formula & symmetry & case & functional & theoretical energy gap [eV] & measured \\
\hline
BiSbTe$_3$ & #160 & 2D sheet, 2 layers & PBEsol+D3(BJ) & 0.42 & - \\
cubic NaTaO3 & Pm-3m & - & DFT (PBE) & 2.27 & NaTaO3 (perovskite, Pnma): band gap = 4.0 eV (powder, diffuse reflectance) \\
SnPbS$_2$ & #38 & (010) slab, 10.3 Å film & GLLB-SC & 1.83 & bulk SnPbS2 (Pnma): optical gap = 1.05 eV \\
orthorhombic BaI2 & Pnma & (010) surface, 10.9 Å film & optB88-vdW & 3.91 & - \\
AlIn$_2$YN$_4$ & #25 & - & HSE06 hybrid DFT & 1.14 & - \\
Be$_4$SeS$_3$ & #215 & - & GLLB-SC & 4.26 & - \\
Au$_2$Sr & #191 & - & WC & 0.00 & - \\
MgSiO$_3$ & #12 & - & HSE06@PBE & 6.50 & MgSiO3 (enstatite, Pbca): band gap = 8.8 eV (300 K, normal-incidence specular reflectance) \\